| Crystal | Space group | Case | lab value | Theory | Result |
|---|---|---|---|---|---|
| LaCuO$_{3}$ | R$\bar{3}$c, #167 | - | a = 5.499, c = 13.217 Å (diffraction) | DFT (r2SCAN) | unit cell dimension a 5.487 Å; c lattice constant 13.18 Å; D$_{calc}$ 7.263 g cm⁻³; average nearest-neighbour interatomic distance 2.052 Å; mean separation ⟨d⟩ between lanthanum and its 9 closest neighbors 2.640 Å |
| B$_{3}$N$_{2}$As | P3m1, #156 | under an applied pressure of 6 GPa | - | DFT (r2SCAN) | unit cell dimension a 2.822 Å; c lattice constant 7.049 Å; D$_{calc}$ 4.622 g cm⁻³; average nearest-neighbour interatomic distance 1.624 Å; smallest first-neighbour distance of arsenic 1.880 Å; longest As–X distance (X = first-shell neighbor) 2.049 Å |